Simulation summary

* antimony sulfobromide (P3m1, no. 156): HSE06 computed band gap 1.82 eV; vs experimental value: SbSBr (Pnma): band gap 2.22 eV
* Na3Si5B36O12(BO3) (Cm, no. 8): r2SCAN+rVV10 atomic volume 9.1 Å3/atom
* TmMgCu4 (F-43m, no. 216): r2SCAN (remark: 4f moments left out) net magnetization 0.00 μB per atom
* ZnSi2O2N2 (R-3m, no. 166): r2SCAN+rVV10 incompressibility 115 GPa